{"compound": "HfNbTi2C4", "space_group": "Cmmm", "method": "HSE03", "N(E) within ~0.2 eV of EF [states/eV per atom]": 0.185}
{"compound": "Sc2LiCuO4", "space_group": "R-3m", "system": "2 + 2 superlattice", "method": "PBEsol", "formation energy [eV/atom]": -2.7}
{"compound": "Pt4AgTiCu4", "space_group": "Pmmm", "system": "(100) biaxial strain, ε = -1.5%", "method": "EAM (force field)", "remark": "doubtful: it relaxed to a cell whose proportions differ from the given one's by over 8%", "wavenumber of the lowest-lying optical phonon at the Brillouin zone centre (negative if imaginary) [cm⁻¹]": 36.34}
{"compound": "wurtzite aluminum arsenide", "space_group": "P63mc", "method": "PET-OMAD-S (machine-learned potential)", "atomic volume [Å3/atom]": 23, "measured": "AlAs (F-43m): volume 22.67 Å³/atom (diffraction)"}